Calculated properties

| Compound | Space group | Case | experiment | Method | Remark | Result |
|---|---|---|---|---|---|---|
| Sn2HfSiO6 | R3 | - | - | evGW0@r2SCAN | - | theoretical largest eigenvalue gap in the neighborhood of the Fermi level 3.717 eV; theoretical electronic gap between occupied and empty levels 3.717 eV |
| Sc5GaN6 | C2/m | neutral Sc-site vacancy (V_{Sc}) (site 1 of 3), cell size N_atoms = 36 | - | revPBE0 | - | theoretical largest eigenvalue gap in the neighborhood of the Fermi level 1.514 eV; theoretical electronic gap between occupied and empty levels 0.000 eV; total magnetization of the cell 1 μ_B; maximum site-projected spin moment 0.190 μ_B |
| Ga3Al4BN8 | Cm | Pb substituting for Ga (site 2 of 2), 1 in 12 | - | HSE06 | - | theoretical largest eigenvalue gap in the neighborhood of the Fermi level 2.263 eV; theoretical electronic gap between occupied and empty levels 1.017 eV; total magnetization of the cell 1 μ_B; maximum site-projected spin moment 0.222 μ_B |
| ordered In0.2Ga0.6Al0.2P | P1 | - | - | HSE06 | - | theoretical largest eigenvalue gap in the neighborhood of the Fermi level 2.126 eV; theoretical electronic gap between occupied and empty levels 2.126 eV |
| In3Se2S | P3m1 | neutral Se-site vacancy (V_{Se}) (site 1 of 4), cell size N_atoms = 48 | - | GW (G0W0@r2SCAN) | - | theoretical largest eigenvalue gap in the neighborhood of the Fermi level 0.969 eV; theoretical electronic gap between occupied and empty levels 0.969 eV |
| YInO3 | P63cm | Ta substituting for Y (site 2 of 2), 1 in 6 | undoped YInO3 (P63cm): band gap 3.8 eV (powder, diffuse reflectance edge) | DD-RSH-CAM | doubtful: the result may have an error that comes from the set-up or the analysis | theoretical largest eigenvalue gap in the neighborhood of the Fermi level 3.256 eV |
| BaLa2ZnS5 | I4/mcm | Y on the La site (Y_{La}), 1 in every 8 substituted | - | vdW-DF2 | - | theoretical largest eigenvalue gap in the neighborhood of the Fermi level 1.534 eV; theoretical electronic gap between occupied and empty levels 1.534 eV |
| BaCa2P2 | P-3m1 | - | - | r2SCAN+D3(BJ)-ATM | - | theoretical largest eigenvalue gap in the neighborhood of the Fermi level 1.803 eV; theoretical electronic gap between occupied and empty levels 1.803 eV |
| K2NiF4-type dibarium stannate | - | vanadium on the Sn site, 1 in every 5 substituted | - | HSE06 | - | theoretical largest eigenvalue gap in the neighborhood of the Fermi level 3.306 eV; theoretical electronic gap between occupied and empty levels 3.306 eV; total magnetization of the cell 1 μ_B; maximum site-projected spin moment 0.852 μ_B |
| Cs3Bi2Cl9 (cesium nonachlorodibismuthate) | P321 | Sb on the Bi site (Sb_{Bi}), 1 in every 4 substituted | Cs3Bi2Cl9 (Pnma): optical gap 3.28 eV (the energy of the exciton peak, at room temperature, by spectroscopic ellipsometry, on a single crystal) | r²SCAN | doubtful | theoretical largest eigenvalue gap in the neighborhood of the Fermi level 3.138 eV; theoretical electronic gap between occupied and empty levels 3.138 eV |
| NaLi2AsO4 | Pmn2_1 | Cl on the O site (Cl_{O}) (site 2 of 3), 1 in every 16 substituted | - | DD-PBE0 | doubtful | theoretical largest eigenvalue gap in the neighborhood of the Fermi level 3.803 eV |
| ordered AlAs0.6Sb0.4 | R3m | Ge on the As site (Ge_{As}) (site 1 of 3), 1 in every 21 substituted | - | HSE06 | - | theoretical largest eigenvalue gap in the neighborhood of the Fermi level 1.310 eV; theoretical electronic gap between occupied and empty levels 0.000 eV |
| Fr2KAlCl6 | Fm-3m | Cs on the K site (Cs_{K}), 1 in every 4 substituted | - | DD-r2SCANH | - | theoretical largest eigenvalue gap in the neighborhood of the Fermi level 7.824 eV; theoretical electronic gap between occupied and empty levels 7.824 eV |
| SrPb2Ti3O9 | Pm | Sn on the Ti site (Sn_{Ti}) (site 2 of 3), 1 in every 6 substituted | - | PBEsol | - | theoretical largest eigenvalue gap in the neighborhood of the Fermi level 2.204 eV; theoretical electronic gap between occupied and empty levels 2.204 eV |
| 1T-PtS2 | P-3m1 | - | band gap 0.95 eV | HISS | - | theoretical largest eigenvalue gap in the neighborhood of the Fermi level 1.539 eV; theoretical electronic gap between occupied and empty levels 1.539 eV |
| 2H-stannic sulfide | P-3m1 | Rh on the Sn site (Rh_{Sn}), 1 in every 9 substituted | SnS2 (P-3m1): band gap 2.22 eV (single crystal, n-type, grown by chlorine vapor transport) | HSE06+D3(BJ) | doubtful: the cells may be in different spin or electronic states, so their differences needn't come from the stated change | theoretical largest eigenvalue gap in the neighborhood of the Fermi level 2.048 eV |
| In7HgP4As4 | P1 | pair in the close arrangement | - | r2SCAN+D3(BJ) | - | theoretical largest eigenvalue gap in the neighborhood of the Fermi level 0.312 eV; theoretical electronic gap between occupied and empty levels 0.000 eV |
| hexagonal InGaO3 | P6_3/mmc | vanadium on the Ga site, 1 in every 6 substituted | undoped InGaO3 (β-Ga2O3 type, C2/m): band gap 3.3 eV (approximate) | r2SCAN0 | doubtful | theoretical largest eigenvalue gap in the neighborhood of the Fermi level 3.135 eV |
| Ga4P3As | I-42m | Zn substituting for Ga, 6.25% Zn | GaP0.75As0.25 (alloy, F-43m): band gap 2.12 eV (300 K, indirect, single-crystal epitaxial film, optical measurement) | HSE06 | - | theoretical largest eigenvalue gap in the neighborhood of the Fermi level 1.899 eV; theoretical electronic gap between occupied and empty levels 0.000 eV |
| Al3PAs2 | I-4m2 | - | - | HSE06 | - | theoretical largest eigenvalue gap in the neighborhood of the Fermi level 2.124 eV; theoretical electronic gap between occupied and empty levels 2.124 eV |
| ScOF (scandium oxide fluoride) | P4_12_12 | - | - | LDA | - | theoretical largest eigenvalue gap in the neighborhood of the Fermi level 4.062 eV; theoretical electronic gap between occupied and empty levels 4.062 eV |
| Mg3Zn4Se7 | R3m | neutral Zn vacancy (site 4 of 4), 42-atom cell | - | optB88-vdW | doubtful | theoretical largest eigenvalue gap in the neighborhood of the Fermi level 1.239 eV |
| BaAs2Te2Se6 | P-1 | neutral Se-site vacancy (V_{Se}) (next to 2 As), cell size N_atoms = 33 | - | r²SCAN | - | theoretical largest eigenvalue gap in the neighborhood of the Fermi level 0.309 eV; theoretical electronic gap between occupied and empty levels 0.309 eV |
| Ca4Al6O13 (C4A3) | I-43m | Ag on the Ca site (Ag_{Ca}), 1 in every 8 substituted | - | DD-RSH-CAM | - | theoretical largest eigenvalue gap in the neighborhood of the Fermi level 3.749 eV; theoretical electronic gap between occupied and empty levels 2.883 eV; total magnetization of the cell 1 μ_B; maximum site-projected spin moment 0.556 μ_B |
| Ba2Ag2S2Se | P-1 | - | - | PBEsol | - | theoretical largest eigenvalue gap in the neighborhood of the Fermi level 1.024 eV; theoretical electronic gap between occupied and empty levels 1.024 eV |
| Cd4Zn3Se2Te5 | R3m | - | - | PBEsol+D3(BJ) | - | theoretical largest eigenvalue gap in the neighborhood of the Fermi level 0.385 eV; theoretical electronic gap between occupied and empty levels 0.385 eV |
| LiCu3TiTe4 | P-43m | - | band gap 1.34 eV (powder, diffuse reflectance) | HSE06 | - | theoretical largest eigenvalue gap in the neighborhood of the Fermi level 1.770 eV; theoretical electronic gap between occupied and empty levels 1.770 eV |
| TiRuZn | I4mm | - | - | r²SCAN | - | theoretical largest eigenvalue gap in the neighborhood of the Fermi level 0.311 eV; theoretical electronic gap between occupied and empty levels 0.311 eV |
| Sb2AsS2 | C2/m | Ga on the As site (Ga_{As}), 16.7% Ga doping | - | HSE06 | - | theoretical largest eigenvalue gap in the neighborhood of the Fermi level 0.961 eV; theoretical electronic gap between occupied and empty levels 0.961 eV |
| ZrSeTe | - | neutral Se-site vacancy (V_{Se}) in a sheet, cell size N_atoms = 36 | - | HSE06 | - | theoretical largest eigenvalue gap in the neighborhood of the Fermi level 0.740 eV; theoretical electronic gap between occupied and empty levels 0.000 eV |
| HfSnS3Se | P-1 | N substituting for S (site 1 of 3), 1 in 12 | - | HSE06+D3(BJ) | - | theoretical largest eigenvalue gap in the neighborhood of the Fermi level 0.865 eV; theoretical electronic gap between occupied and empty levels 0.865 eV; total magnetization of the cell 1 μ_B; maximum site-projected spin moment 0.787 μ_B |
| delafossite CuGaO2 | R-3m | Mn substituting for Cu, 7.69% Mn | undoped CuGaO2 (R-3m): band gap 2.55 eV (powder, optical absorption) | HSE06 | - | theoretical largest eigenvalue gap in the neighborhood of the Fermi level 1.400 eV; theoretical electronic gap between occupied and empty levels 0.436 eV; total magnetization of the cell 4 μ_B; maximum site-projected spin moment 3.747 μ_B |